Computed values

r²SCAN run on orthorhombic AgZn5 in #65 finished: density of states within about 0.2 eV of the Fermi energy = 0.274 states/eV per atom, energy difference ΔE with respect to the P-62m phase = 47.53 meV/atom
AM05 run on triclinic C2Sr in #2, initial structure: P-1, variant 2 (remark: doubtful: it includes the strain energy of another functional's geometry) finished: relative energy E_rel vs. the P-1 (form 1) polymorph = -0.020 meV/atom
LC-ωPBE run on orthorhombic Al4As4GaSb in #44, biaxial ε∥ = -0.75%, (001) plane (remark: doubtful: the k-mesh, or the interpolation on it, may be too coarse) finished: calculated Eg (direct) = 7.376 eV
HLE17 run on Ag2VPO6 in C2/m finished: mh* (harmonic average over directions) = 3.677 m_0
HISS run on monoclinic Mn3YZn9 in #12 (remark: not the ground state) finished: magnetic moment per atom = 1.0 μB/atom
HSE run on rhombohedral As4HgIn4Se in #160, [0001], [1-100] shear strain component = +1.5% finished: calculated band-gap energy = 0.3 eV
PET-OMAD-S (machine-learned potential) run on cubic ordered Mg0.75Hg0.25S in #215 finished: lowest optical-branch frequency at the BZ center (negative for an imaginary mode) = 49.75 cm⁻¹
PBEsol+DMFT run on orthorhombic Cu2NiTa in #59 finished: largest paramagnetic-state d-shell local moment at long times = 0.027 μ_B, max. d-shell μ_inst = 1.036 μ_B, quasiparticle mass renormalization = 1.068
N12 run on orthorhombic C4MoV3 in #74 finished: density of states within about 0.4 eV of the Fermi energy = 0.612 states/eV per atom
HSE run on orthorhombic PSc2Se in #59, fixed Sc2AsSe cell finished: θD from the mean sound velocity = 451.6 K
MEAM (force field) run on hcp Ni, biaxial ε∥ = -2%, (10-10) plane finished: average volume per atom = 11 Å^3/atom [measured: unstrained Ni (Fm-3m): volume 10.94 Å³/atom (diffraction)]
r²SCAN run on rhombohedral AlCr2O6Y in #146 finished: B0 = 206 GPa
r²SCAN run on trigonal BeCd5S3Se3 in #156 finished: mh* (harmonic average over directions) = 0.410 m_0
HSE run on orthorhombic CdHgMgS3 in #44 finished: average volume per atom = 25 Å^3/atom
r²SCAN run on tetragonal LuZn4 in #139 finished: average volume per atom = 17 Å^3/atom
GGA-PBEsol run on tetragonal CoCu6Ni in #123 finished: formation energy from the elements = 0.1 eV/atom
vdW-DF2 run on BeFe2Si in P4/mmm finished: average volume per atom = 10 Å^3/atom
HSE run on orthorhombic Nb2O8TiV in #65 finished: formation energy from the elements = -2.8 eV/atom
r²SCAN run on monoclinic MoNi5TaW in #8 finished: formation energy from the elements = 0.0 eV/atom
vdW-DF2 run on orthorhombic Au6Bi3SbSn2 in #38, +1.6% axial strain along [001] at fixed cross-section finished: calculated band-gap energy = 0.0 eV
rVV10 run on triclinic C6H12N2O4 in #2 finished: average volume per atom = 8 Å^3/atom [measured: volume 8.17 Å³/atom (120 K, diffraction)]
GGA-PBEsol run on tetragonal Cr7Ru in #139 finished: magnetic moment per atom = 0.1 μB/atom
GGA-PBEsol run on tetragonal ordered Mg0.4Hg0.6S in #119 finished: calculated Eg (direct) = 0.659 eV
rMS-RPBEl run on cubic Cu4InPd in #216 finished: density of states within about 0.2 eV of the Fermi energy = 0.328 states/eV per atom